monoclinic GeSiO4 in P2_1, (001)-oriented surface, 7.0-Å-thick slab
functional: PBE0@PBE
electron affinity χ: 4.2 eV

rock-salt sodium bromide, (110)-oriented surface, 4.3-Å-thick slab
functional: SCAN
electron affinity χ: 1.9 eV
expt.: NaBr (Fm-3m): electron affinity 0.4 eV (experimental parameter quoted from the review by Poole et al.)

cinnabar mercury(II) telluride, (10-10)-oriented surface, 10.9-Å-thick slab
functional: PBE
electron affinity χ: 4.2 eV
expt.: HgTe (F-43m): electron affinity 5.5 eV

rhombohedral CdPSe3 in R-3, two-dimensional crystal, 2 layers thick
functional: LDA
electron affinity χ: 4.8 eV